First-principles data

PET-OMAD-S (machine-learned potential) gives zinc-blende LiI a V/N of 32 Å^3/atom. When LiI (Fm-3m) is measured, the volume is 27.00 Å³/atom (diffraction). PET-OMAD-S (machine-learned potential) predicts that beta-cristobalite-type GeO$_{2}$ (I$\bar{4}$2d, no. 122) has a V/N of 16 Å^3/atom. In experiments on GeO2 (P42/mnm), the volume is 9.23 Å³/atom (diffraction). DFT (PBEsol) gives cubic perovskite CdCsBr$_{3}$ a lowest zone-centre optic mode frequency (negative when imaginary) of 31.16 1/cm. DFT (PBEsol) predicts that Al$_{3}$Rh (Pm$\bar{3}$m, no. 221) (remark: doubtful) has a mean Fermi velocity ⟨v$_{F}$⟩ of 5.992 10⁵ m/s. GW (G0W0 from PBE) predicts that TlBr (Fm$\bar{3}$m, no. 225) (on the lattice of TlCl) has a computed band gap E$_{g}$ of 2.4 eV. As measured, unstrained TlBr (CsCl type, Pm-3m) has a band gap of 2.68 eV (indirect). PET-OMAD-S (machine-learned potential) gives Sn$_{3}$SiC$_{4}$ (P$\bar{4}$3m, no. 215) a V/N of 14 Å^3/atom. DFT (PBE) gives NbW (Pm$\bar{3}$m, no. 221) a V/N of 17 Å^3/atom. PET-OMat-S (machine-learned potential) predicts that TiTaC$_{2}$ (R3m, no. 160) has a formation enthalpy of -0.2 eV per atom. DFT (PBE) gives rock-salt LaSb (Fm-3m) a formation enthalpy of -1.3 eV per atom. As measured, it has a formation enthalpy of -261.1 kJ/mol (300 K, direct-reaction isoperibol calorimetry). DFT-LDA gives rock-salt TaC (Fm$\bar{3}$m, no. 225) an electronic density of states near the Fermi level (within about 0.2 eV) of 0.306 states/eV per atom and a mean Fermi velocity ⟨v$_{F}$⟩ of 9.785 10⁵ m/s. DFT (PBEsol) gives ZnMgSSe (P3m1, no. 156) a Hill shear modulus of 21.27 GPa, a polycrystalline Young's modulus (Hill) of 57.06 GPa, a C$_{11}$ of 88.72 GPa, a C$_{12}$ of 46.20 GPa and a C$_{13}$ of 40.21 GPa. r2SCAN meta-GGA predicts that HfGeO$_{4}$ (I4$_{1}$md, no. 109) (remark: doubtful: it includes the strain energy of another functional's geometry) has a formation energy referenced to the P42/mnm phases of GeO$_{2}$ and HfO$_{2}$ of 90.50 meV/atom.